DFT results

DFT-r2SCAN run on ThGe2 [Cmmm, No. 65] finished: V/N = 23.5 Å³ per atom
PBEsol+U run on cubic perovskite SrTiO3 finished: computed maximum bandgap in the neighbourhood of the Fermi energy = 2.172 eV, computed occupied-unoccupied gap = 2.172 eV; vs lab value: band gap = 3.3 eV (cubic perovskite, indirect, approximate)
DFT-PBE run on TaGeSi [P3212] (remark: doubtful: it includes the strain energy of another functional's geometry) finished: formation energy = -0.30 eV/atom
DFT-PBEsol run on NaBiZrTiO6 [Cm] (remark: doubtful) finished: directionally averaged hole effective mass (harmonic mean) = 1.700 m0
PET-OMat-S (machine-learned potential) run on HfCoNiSi2 [I-4m2, No. 119] finished: V/N = 13.4 Å³ per atom
DFT-PBE run on PdPt3 [Pm-3m], (111) surface, 6.9 Å film finished: mean nearest-neighbour distance = 2.781 angstrom, separation of the film's two opposite outermost atomic planes = 4.820 angstrom, closest atom–atom distance = 2.777 angstrom
DFT-PBE run on Pt2Mo-type VNi2 [Immm, No. 71] finished: V/N = 11.5 Å³ per atom; vs lab value: volume = 11.57 Å³/atom (diffraction)
WC run on CdZnSeTe [R3m], (11-20) surface, 4.3 Å film (remark: doubtful: it includes the strain energy of another functional's geometry) finished: E_surf = 0.27 J/m^2
DFT-r2SCAN run on K2SiF6, film with its surfaces parallel to the (110) planes, about 12 Å thick, with bromine in place of the outermost fluorine finished: computed minimum direct energy gap = 2.281 eV
DFT (LDA) run on Cd2HgSeTe2 [P3m1, No. 156], (11-20) face, d_slab = 4.5 Å finished: electron affinity χ = 3.94 eV
DFT-PBEsol run on CsKTl2O2 [P-1, No. 2] finished: mean electronic dielectric constant ε∞ = 5.154, directionally averaged long-wavelength refractive index = 2.270
DFT-PBE run on Ti2GeSi3 [C2, No. 5], (1 0 0) face, d_slab = 8.5 Å finished: E_surf = 1.66 J/m^2